Simulation summary

rhombohedral Sn<sub>2</sub>PbSrO<sub>6</sub> [No. 146], +0.8% axial strain in the [0001] direction by rMGGAC (remark: doubtful: the run may have ended in a false, metastable or unconverged electronic or spin state) => calculated smallest direct gap 3.238 eV
wurtzite CdS [P63mc], at 6 GPa by PET-OMat-S (machine-learned potential) => volume 23.9 Å³ per atom [experiment: CdS (P63mc) at ambient pressure: volume 25.12 Å³/atom (diffraction)]
trigonal Mg<sub>3</sub>HgS<sub>2</sub>Te<sub>2</sub> [No. 156] by GGA-PBEsol => lowest optical phonon at the zone centre (negative if imaginary) 21.99 cm⁻¹
tetragonal MgLuNO [No. 123] by rev-vdW-DF2 => volume 12.0 Å³ per atom
tetragonal TaBiO<sub>4</sub> [No. 88] by r2SCAN+D3(BJ)-ATM => volume 13.3 Å³ per atom [experiment: TaBiO4 (Pnna): volume 13.72 Å³/atom (diffraction)]
Li3H3I2ClBr3 [Cm] by r²SCAN => calculated band gap 4.37 eV
LuScNb2O8 [I-4m2] by M06-SX => calculated band gap 6.00 eV
K2NaLiZn2Se4 [C222] by HSE => calculated smallest direct gap 2.533 eV
trigonal Hf<sub>3</sub>S<sub>2</sub>Se<sub>3</sub>Te [No. 156], biaxial ε<sub>∥</sub> = -0.8%, (0001) plane by r2SCAN+D3(BJ) => strain normal to the (0001) plane 0.336 %
tetragonal IrLaGeN [No. 129] by r²SCAN => density of states within about 0.2 eV of the Fermi level 0.285 states/eV per atom
rhombohedral Al<sub>3</sub>In<sub>2</sub>As<sub>4</sub>Sb [No. 160] by TASK => hole mass (harmonic mean over directions) 0.251 m_e
orthorhombic AlYO<sub>3</sub> [No. 62], at p = 6 GPa by DD-r2SCANH => calculated smallest direct gap 8.699 eV
trigonal Mo<sub>2</sub>NbSiC<sub>4</sub> [No. 156] by TM => density of states within about 0.2 eV of the Fermi level 0.124 states/eV per atom
trigonal GaInTe<sub>2</sub> [No. 156] by HSE => calculated smallest direct gap 0.954 eV
monoclinic GaAl<sub>2</sub>B<sub>2</sub>P<sub>5</sub> [No. 8] by HSE (remark: without LO-TO splitting) => highest zone-center phonon frequency 708 cm⁻¹
monoclinic SrOCl [No. 12] by rVV10 (remark: doubtful) => hole mass (harmonic mean over directions) 5.199 m_e
zinc-blende MgSe [No. 216] by PET-MAD-S 1.6 (machine-learned potential) => mean lattice thermal conductivity at 300 K 24.95 W/(m K), mean lattice thermal conductivity at 300 K with a single isotope of each element 27.91 W/(m K)
tetragonal Mn<sub>2</sub>BaSb<sub>2</sub> [No. 139] by HSE12s (remark: not the ground state; doubtful: it relaxed to a cell whose proportions differ from the given one's by over 8%) => calculated band gap 0.00 eV [experiment: band gap 0.41 eV (tetragonal ThCr2Si2-type, four-probe electrical resistivity)]
rhombohedral RhKSe<sub>2</sub> [No. 166] by rev-vdW-DF2 => volume 22.8 Å³ per atom
monoclinic Sr<sub>2</sub>GeSe<sub>4</sub> [No. 11] by GGA-PBEsol => volume 27.5 Å³ per atom [experiment: Sr2GeSe4 (Ama2): volume 28.70 Å³/atom (diffraction)]
monoclinic RuNiPd<sub>8</sub>V<sub>2</sub> [No. 12], +2.4% axial strain in the [010] direction by WC => density of states within about 0.4 eV of the Fermi level 1.137 states/eV per atom
1T-PdTe<sub>2</sub>, -1% axial strain in the [11-20] direction by GGA-PBEsol => density of states within about 0.2 eV of the Fermi level 0.486 states/eV per atom, mean Fermi velocity 6.690 10⁵ m/s, energy relative to the unstrained cell 0.592 meV/atom, uniaxial stress, positive in tension -0.792 GPa
cubic RhIrTiMg [No. 216] by HISS => volume 14.2 Å³ per atom
monoclinic MoWTa<sub>2</sub>C<sub>2</sub> [No. 6] by HSE => density of states within about 0.2 eV of the Fermi level 0.360 states/eV per atom
orthorhombic V<sub>3</sub>GeS<sub>8</sub> [No. 71] by r2SCAN+D3(BJ) => formation energy -0.80 eV per atom
Heusler NbRu2Ga [Fm-3m], on the lattice of NbRu2Al by GGA-PBEsol => mean distance to the nearest neighbour 2.652 Å, mean distance from the Ga site to its 8 nearest neighbours 2.652 Å
GaP2 [Pa-3] by HSE12s (remark: doubtful) => density of states within about 0.4 eV of the Fermi level 0.359 states/eV per atom
rhombohedral Al<sub>4</sub>GaAs<sub>5</sub> [No. 160] by r²SCAN => hole mass (harmonic mean over directions) 0.235 m_e
orthorhombic GaIn<sub>2</sub>As<sub>3</sub> [No. 44] by r²SCAN => calculated band gap 0.24 eV
rhombohedral Al<sub>4</sub>InAsSb<sub>4</sub> [No. 160] by r²SCAN => volume 29.2 Å³ per atom
hexagonal SnAgSr [No. 194], in the BaAgSn lattice by rev-vdW-DF2 => density of states within about 0.2 eV of the Fermi level 0.957 states/eV per atom
hexagonal Ni<sub>3</sub>Ge [No. 194], +1.2% axial strain in the [1-100] direction by GGA-PBEsol (remark: without LO-TO splitting) => highest zone-center phonon frequency 307 cm⁻¹